DFT results

Crystal; Space group; System; Method; Remark; Result; expt.
Al1 B1 N2; P3m1, #156; -; DFT-PBEsol; -; orientationally averaged effective hole mass (harmonic average) 0.833 m_0; -
nickel (Ni); -; -; rSCAN; -; net spin moment 0.71 μ_B/atom; saturation moment per atom = 0.605 μB (absolute saturation)
Cu1 Hf1; Cm, #8; -; PET-OMAD-S (machine-learned potential); without LO-TO splitting; highest optical phonon frequency at Γ 224 cm-1; -
B2 ZrRu; Pm-3m, #221; -; DFT-PBEsol; -; "cell parameter a 3.232 angstrom; density ρ 9.460 g/cm³; ⟨dNN⟩ 2.799 angstrom; shortest Ru–neighbor distance in the first coordination shell 2.799 angstrom; longest Ru bond length in the first coordination shell 2.799 angstrom"; a = 3.25 Å (CsCl type)
TiSiC2; P63mc; -; DFT (LDA); -; mean atomic volume 11.3 A^3/atom; -
indium monosulfide (InS); I4/mcm, #140; +1.5% uniaxial strain parallel to [110]; PET-OMat-S (machine-learned potential); -; mean atomic volume 26.5 A^3/atom; unstrained InS (Pnnm): volume = 23.29 Å³/atom (diffraction)
Hf2 Nb1 O8 Zr1; P-4m2, #115; +1.2% equibiaxial strain in (001); DFT-PBEsol; -; "cell parameter a 3.599 angstrom; length of lattice vector c 10.14 angstrom; density ρ 8.462 g/cm³; ⟨dNN⟩ 2.069 angstrom; shortest Zr–neighbor distance in the first coordination shell 2.082 angstrom; longest Zr bond length in the first coordination shell 2.082 angstrom"; -
Cd1 Co3 O4; Pm, #6; -; MACE-MPA-0 (machine-learned potential); "not the ground state; without LO-TO splitting"; highest optical phonon frequency at Γ 499 cm-1; -